[r²SCAN] Ga4Al4As6BiSb (Pm): mean atomic volume = 25 Å³/atom
[SevenNet-0 (machine-learned potential)] YPd2Bi (Pm-3m): mean atomic volume = 22 Å³/atom
[r²SCAN] Ag4AlGa3S8 (C2): mean atomic volume = 21 Å³/atom
[GGA-PBEsol] TiPbSe (P4/nmm): mean atomic volume = 21 Å³/atom
[r²SCAN] YCu7O12 (Im-3): mean atomic volume = 9 Å³/atom
[HSE] Ni2GeS4 (Fd-3m), +1.5% biaxial strain in the (001) plane (remark: doubtful: the cells may differ in a second way, such as a distortion that only some of them made, so their differences needn't come from the stated change): mean atomic volume = 16 Å³/atom
[rev-vdW-DF2] ordered HfS1.5Te0.5 (C2/m), +2% uniaxial strain along [010]: mean atomic volume = 24 Å³/atom
[PET-OMat-S (machine-learned potential)] TaCo6Al5 (Cmmm): mean atomic volume = 12 Å³/atom
[GGA-PBEsol] SmNiSi (I4_1md): mean atomic volume = 19 Å³/atom
[MACE-MPA-0 (machine-learned potential)] ordered PbS0.4Se0.2Te0.4 (I4mm), +2.4% biaxial strain in the (110) plane: mean atomic volume = 33 Å³/atom
[GGA-PBEsol] GeTa2Se4 (C2/m): mean atomic volume = 21 Å³/atom
[r²SCAN] Rb4In4Po3Te (Cm): mean atomic volume = 42 Å³/atom
[GFN1-xTB (tight binding)] pyrite-type SiN2: mean atomic volume = 8 Å³/atom
[r²SCAN] Cu3As2O8 (P-1), -0.75% uniaxial strain along [100] (remark: not the ground state): mean atomic volume = 12 Å³/atom [lab value: unstrained Cu3As2O8 (P21/c): volume 11.37 Å³/atom (diffraction)]
[BEEF-vdW] Sc4Bi3S (Cmmm): mean atomic volume = 25 Å³/atom
[rev-vdW-DF2] SnPt2S4Se2 (P3m1): mean atomic volume = 21 Å³/atom